First-principles data

compound & symmetry & theory & remark & net magnetic moment μ [μB per atom] & measured \\
\hline
CdMn3O4 & Pm-3m & r²SCAN+U & - & 0.00 & - \\
tetragonal TiBa2RaS5 & I4/mcm, no. 140 & r²SCAN+rVV10 & - & 0.00 & - \\
tetragonal TiThAsH & P4/nmm, no. 129 & DFT (PBEsol) & - & 0.00 & - \\
trigonal Al2WV3C2 & P3m1, no. 156 & r2SCAN meta-GGA & - & 0.00 & - \\
cubic rubidium manganese fluoride & - & r²SCANh & - & 0.00 & - \\
rhombohedral GeAsF7 & R3m, no. 160 & rev-vdW-DF2 & - & 0.00 & - \\
tetragonal CoK2I4 & I-42m, no. 121 & r2SCAN meta-GGA & - & 0.43 & - \\
tetragonal ZnPS3 & P4_2, no. 77 & r2SCAN meta-GGA & - & 0.00 & - \\
cubic lanthanum tritelluride & Pm-3m, no. 221 & DFT (PBE) & - & 0.00 & - \\
KFeO2 & I-42d & HSE06 hybrid DFT & - & 0.00 & - \\
orthorhombic indium(I) chloride & Cmcm, no. 63 & r²SCAN+rVV10 & - & 0.00 & - \\
tetragonal MnMgLiH6 & I-4m2, no. 119 & r2SCAN meta-GGA & - & 0.00 & - \\
tetragonal Fe5B2P & I4/mcm, no. 140 & DFT (PBE) & - & 1.06 & saturation moment per atom 1.075 μB (tetragonal Cr5B3-type, single crystal, magnetisation) \\
hexagonal VCsF3 & P6_3/mmc, no. 194 & HSE06 hybrid DFT & - & 0.00 & - \\
Ba2Cd9Zn8 & R-3m & r2SCAN meta-GGA & - & 0.00 & - \\
rhombohedral HeCuF3 & R-3c, no. 167 & r2SCAN meta-GGA & - & 0.00 & - \\
monoclinic Mn2NiRaO6 & Cm, no. 8 & r²SCAN+U & the magnetic order is undecided & 0.40 & - \\
tetragonal AlNi6Mn & P4/mmm, no. 123 & DFT (PBEsol) & - & 0.60 & Mn0.5Al0.5Ni3 (alloy, Pm-3m): saturation moment per atom 0.465 μB (Spontaneous magnetisation extrapolated to 0 K) \\
LuCrO4 & I41/amd & r2SCAN meta-GGA & - & 0.17 & - \\
hexagonal LaHTe & P-6m2, no. 187 & DFT (PBE) & - & 0.00 & - \\
GaNaGe2O6 clinopyroxene & - & r²SCAN+rVV10 & - & 0.00 & - \\
CoWN2 & R3m & r2SCAN meta-GGA & - & 0.00 & - \\
monoclinic vanadium oxydibromide & C2, no. 5 & r²SCAN+rVV10 & - & 0.00 & - \\
tetragonal CoK2IO6 & I4/mmm, no. 139 & r²SCAN+rVV10 & - & 0.00 & - \\